Simulation summary

We ran OFR2 on ZnCuRhY (F4̄3m) and found that its N(E) within ~0.2 eV of EF is 0.568 states/eV per atom and its mean magnitude of the group velocity on the Fermi surface is 5.596 10⁵ m/s. We ran DFT-LDA on AlYN₂ (P3m1) and found that its electron effective mass is 0.25 mₑ. When GaInNSb (Pm) is calculated with HSE, the computed E_gap is 0.00 eV. When Cd₂GeSe₄ (I4̄2m) is calculated with GGA-PBEsol, the cell volume per atom is 27.6 Å3/atom. When Sn₂Ni₂PbO₇ (I4/mmm) is calculated with GGA-PBEsol (remark: not the ground state), the bulk modulus is 160 GPa. When PbGeO₄ (P4̄2₁m) is calculated with HISS, the computed E_gap is 2.66 eV. When Al3As2Sb (P3m1) (+2% biaxial strain in the (0001) plane, other dimensions held) is calculated with HSE, the computed Eg (direct) is 1.273 eV. When CdI2-type GeI2 (P-3m1) is calculated with HISS, the computed Eg (direct) is 2.885 eV. Experimentally, it has a band gap of 2.59 eV (optical measurement).